First-principles data

Formula, Space group, System, Functional, Remark, Result, lab value
Sc3PtZn2, No. 164, -, PET-OMat-S (machine-learned potential), -, lowest optical phonon at the zone centre (negative if imaginary) 63.61 cm⁻¹, -
Rb3CoH6, Fm-3m, "+2.4% biaxial strain in the (111) plane, other dimensions held", DFT-PBEsol, -, "median energy of the optical transitions 5.905 eV; energy relative to the unstrained cell 2.560 meV/atom; mean in-plane stress, positive in tension 1.285 GPa", -
CaN6, Fddd, -1.2% biaxial strain in the (100) plane, LMBJ, doubtful, hole mass (harmonic mean over directions) 4.073 m_e, -
Ca2YO3, No. 164, -, DFT-HSE06, -, formation energy -2.92 eV/atom, -
NiTa2Ge2, C2/m, -, DFT-r2SCAN, -, lattice constant a 9.710 Å; lattice constant b 3.745 Å; lattice constant c 9.299 Å; density 12.57 g/cm³; mean distance to the nearest neighbour 2.416 Å; β of the conventional cell 117.9 °, -
MgZn3Hg2Te6, No. 5, -1.6% (001) biaxial strain, DFT-PBEsol, -, mean electron effective mass 0.06 m_e, -
CeBiTe, P4/nmm, -4.5% biaxial strain in the (100) plane, DFT-PBEsol, -, lattice constant c 8.733 Å; density 9.343 g/cm³; mean distance to the nearest neighbour 3.101 Å; shortest distance from Bi to its first shell of neighbours 3.121 Å; longest distance from Bi to its first shell of neighbours 3.384 Å; strain normal to the (100) plane 4.279 %, "unstrained CeBiTe (P4/nmm): a = 4.459, c = 9.472 Å (single crystal, 298 K, single-crystal X-ray diffraction)"
La2NTeF, No. 12, -, DFT-r2SCAN, -, mean electron effective mass 1.17 m_e, -
Ge3Si2C, No. 8, -, PET-OMAD-S (machine-learned potential), -, shear modulus (Hill average) 58.87 GPa; Young's modulus (Hill average) 147.8 GPa; Poisson's ratio (Hill average) 0.255; Vickers hardness (empirical estimate) 8.889 GPa; longitudinal speed of sound in a polycrystal 6.273 km/s; transverse speed of sound in a polycrystal 3.596 km/s, -
C16H24I4CuN2, No. 5, -, optB86b-vdW+U, -, largest spin moment on one atom 0.306 μB, -
Ga2AsSb, No. 39, -, TM, doubtful: it includes the strain energy of another functional's geometry, formation energy -0.18 eV/atom, -
SrNiF4, No. 63, -, WC, -, net magnetic moment 0.33 μB/atom, -
TiMoS2Se2, No. 156, +3% uniaxial strain parallel to [11-20], MGGAC, -, density of states within about 0.2 eV of the Fermi level 0.239 states/eV per atom, -
PbSr4O5, No. 12, -, DFT-HSE06, -, calculated band gap 3.92 eV, -
Mn5GaAl4, No. 123, -, LAK, doubtful: it includes the strain energy of another functional's geometry, formation energy -0.18 eV/atom, -
AuSn2Sb3, No. 9, -, DFT-r2SCAN, -, density 6.545 g/cm³; mean distance to the nearest neighbour 2.729 Å; lattice constant a 7.919 Å; lattice constant b 13.75 Å; lattice constant c 7.911 Å; β of the conventional cell 109.5 °, -